Computed values

We ran PBEsol on La2VNiO6 (R-3) (remark: not the ground state) and found that its volumetric mass density is 6.978 g/cm³, its mean NN distance is 2.018 Å, its a is 5.527 Å, its c is 13.05 Å and its mean distance between the vanadium site and the 6 closest atoms is 1.911 Å.

We ran rVV10 on NbW3S8 (C2/m) and found that its volume is 18.9 Å^3/atom.

We ran PET-OMat-S (machine-learned potential) on ZrNbMo2N4 (Pmm2) and found that its incompressibility is 306 GPa.

We ran r2SCAN on Be4CdZn3Se8 (P3m1) and found that its heat of formation is -0.81 eV per atom.

When ilmenite-type MgGeO3 (R-3) ((10-10) in-plane biaxial strain of -1.5%) is calculated with HSE06, the calculated energy gap is 6.16 eV. Experimentally, unstrained MgGeO3 (Pbca) has an optical gap of 5.68 eV (polycrystal, 295 K, diffuse reflectance).

We ran PBEsol on GaAlB3N5 (R3m) and found that its elastic modulus C13 is 102.0 GPa, its elastic modulus C33 is 736.9 GPa, its elastic modulus C44 is 129.0 GPa, its Poisson's ratio (Voigt–Reuss–Hill average) is 0.248, its empirically predicted hardness HV is 24.68 GPa and its polycrystalline longitudinal elastic wave velocity vl is 10.74 km s⁻¹.

When KBaSb (F-43m) is calculated with PET-OMat-S+D3(BJ) (machine-learned potential), the volume is 45.5 Å^3/atom.

When CsLiTeCl6 (P312) (at 4 GPa) is calculated with r2SCAN, the lowest zone-center optical phonon frequency (negative if imaginary) is -43.16 cm⁻¹, the average high-frequency dielectric constant is 3.480, the direction-averaged n(0) is 1.866 and the optical birefringence (extraordinary minus ordinary) is -0.046.

When Sc3GaO (P63/mmc) is calculated with r2SCAN, the volume is 16.6 Å^3/atom.

When Cu2NiSnO4 (P2/m) is calculated with revPBE0, the highest spin magnetic moment among all atomic sites is 1.751 μ_B.

When TaVWRu (P4mm) (under uniaxial strain of -4.5% in the [110] direction, other dimensions fixed) is calculated with PET-MAD-S 1.6 (machine-learned potential), the lowest zone-center optical phonon frequency (negative if imaginary) is 129.3 cm⁻¹.

When CdZn4S2Te3 (R3m) ((10-10) in-plane biaxial strain of -1.6%) is calculated with HSE06, the volume is 25.9 Å^3/atom.